{"formula": "ZrS2", "sg": "R-3m, no. 166", "case": "(0001) biaxial strain, ε = +3%", "xc": "HSE06+D3(BJ)", "computed smallest direct gap [eV]": 2.233}
{"formula": "GaIn3Ca2Te8", "sg": "Pm, no. 6", "case": "(010) biaxial strain, ε = +1.2%", "xc": "DFT-HSE06", "computed smallest direct gap [eV]": 1.753, "strain energy per atom [meV atom⁻¹]": 1.835, "mean in-plane stress σ∥ (positive = tensile) [GPa]": 0.712}
{"formula": "In3AlP4", "sg": "Pm", "xc": "GW (G0W0@HSE06)", "computed smallest direct gap [eV]": 2.160, "expt.": "In3AlP4 (alloy, P63mc): band gap = 2.05 eV (nanostructure, 300 K, cathodoluminescence)"}
{"formula": "In4PAsSb2", "sg": "Pmm2, no. 25", "case": "at 6 GPa", "xc": "DFT-HSE06", "computed smallest direct gap [eV]": 0.811}
{"formula": "Al6GaP3As4", "sg": "R3m", "xc": "DFT-HSE06", "computed smallest direct gap [eV]": 2.471}
{"formula": "SrZrO3", "sg": "Pnma", "case": "+1% biaxial strain in the (001) plane", "xc": "DFT-HSE06", "computed smallest direct gap [eV]": 5.302}
{"formula": "AgRbSb2S4", "sg": "C2, no. 5", "xc": "DFT-HSE06", "computed smallest direct gap [eV]": 1.990}
{"formula": "Sn2ZnMgAs4", "sg": "I-4, no. 82", "xc": "DFT-HSE06", "computed smallest direct gap [eV]": 0.935}
{"formula": "Ga3AgAs2Se2", "sg": "P-4m2, no. 115", "xc": "DFT-HSE06", "computed smallest direct gap [eV]": 1.030}
{"formula": "CdPb4S3Se2", "sg": "I4mm, no. 107", "case": "(110) biaxial strain, ε = +0.75%", "xc": "EV93", "computed smallest direct gap [eV]": 1.094}
{"formula": "B3N2P", "sg": "I-4m2, no. 119", "case": "uniaxially strained by +4.5% along [100], zero transverse strain", "xc": "DFT-PBEsol", "computed smallest direct gap [eV]": 1.191}
{"formula": "Cd3ZnTe3S", "sg": "Pmm2", "case": "+2% uniaxial strain along [001], other dimensions held", "xc": "DD-RSH-CAM+SOC", "computed smallest direct gap [eV]": 1.311}
{"formula": "SiO2", "sg": "I4/m", "xc": "SOGGA", "computed smallest direct gap [eV]": 6.245, "expt.": "SiO2 (P42/mnm): optical gap = 8.75 eV (single crystal, 290 K, optical absorption threshold)"}
{"formula": "Mg2KRbSb2", "sg": "P4mm, no. 99", "xc": "DFT-HSE06", "computed smallest direct gap [eV]": 1.787}
{"formula": "SrHfN2", "sg": "P4/nmm", "case": "on the lattice of SrTiN2", "xc": "DFT-HSE06", "computed smallest direct gap [eV]": 2.283}
{"formula": "Sn2CdPb2S5", "sg": "R-3m, no. 166", "xc": "DFT-r2SCAN", "computed smallest direct gap [eV]": 0.484}
{"formula": "chalcopyrite CuGaS2", "sg": "I-42d", "xc": "B1WC", "computed smallest direct gap [eV]": 2.003, "expt.": "band gap = 2.54 eV (chalcopyrite, single crystal, 10 K, A-exciton series limit, E parallel c, exciton reflectivity spectra)"}
{"formula": "AlGa3PAs3", "sg": "Pmm2, no. 25", "xc": "DFT-HSE06", "computed smallest direct gap [eV]": 1.925}
{"formula": "SrBi2O4", "sg": "R-3m", "case": "+4.5% uniaxial strain along [11-20]", "xc": "PBEsol+D3(BJ)", "computed smallest direct gap [eV]": 2.270}
{"formula": "HgAg2GeSSe3", "sg": "Cm, no. 8", "xc": "DFT-HSE06", "computed smallest direct gap [eV]": 0.767}
{"formula": "wurtzite-derived Mg2SbN3", "case": "ε_[001] = -0.8%, uniaxial", "xc": "DFT-HSE06", "computed smallest direct gap [eV]": 2.694}
{"formula": "GaInZn4O7", "sg": "P63/mmc, no. 194", "case": "ε_[1-100] = +2%, uniaxial", "xc": "DFT-r2SCAN", "computed smallest direct gap [eV]": 1.497}
{"formula": "GaIrTiMg", "sg": "F-43m, no. 216", "xc": "HSE03", "computed smallest direct gap [eV]": 1.591}
{"formula": "SrRaBr4", "sg": "R-3m, no. 166", "case": "(0001) in-plane biaxial strain of +3%, no out-of-plane cell relaxation", "xc": "TASK", "computed smallest direct gap [eV]": 7.074}
{"formula": "Sc4ZnMgO8", "sg": "R3m, no. 160", "xc": "DD-r2SCANH", "computed smallest direct gap [eV]": 6.904}
{"formula": "ScYO3", "sg": "Imma, no. 74", "case": "at 10 GPa", "xc": "DFT-HSE06", "computed smallest direct gap [eV]": 5.445}
{"formula": "InS", "sg": "Pnnm, no. 58", "case": "(100) in-plane biaxial strain of -3.6%, no out-of-plane cell relaxation", "xc": "DFT-PBEsol", "remark": "doubtful: it relaxed to a cell whose proportions differ from the given one's by over 8%", "computed smallest direct gap [eV]": 1.481, "expt.": "unstrained InS (Pnnm): smallest direct gap = 2.44 eV (single crystal, 300 K, optical measurements)"}
{"formula": "beta-Li3N", "xc": "DFT-HSE06", "computed smallest direct gap [eV]": 3.369}
{"formula": "Al2NP", "sg": "P3m1", "xc": "DFT-HSE06", "computed smallest direct gap [eV]": 0.326}
{"formula": "Hg3Se2Cl2", "sg": "I213, no. 199", "case": "constrained to the Hg3Te2Cl2 lattice", "xc": "SCAN", "computed smallest direct gap [eV]": 2.064, "expt.": "unstrained Hg3Se2Cl2 (I213): band gap = 3.2 eV"}
{"formula": "Mo2AlInO8", "sg": "P-3m1, no. 164", "case": "(0001) biaxial strain, ε = +1%", "xc": "DFT-HSE06", "computed smallest direct gap [eV]": 4.074}
{"formula": "CdCa2SeO6", "sg": "R-3, no. 148", "xc": "vdW-DF3-opt1", "computed smallest direct gap [eV]": 1.849}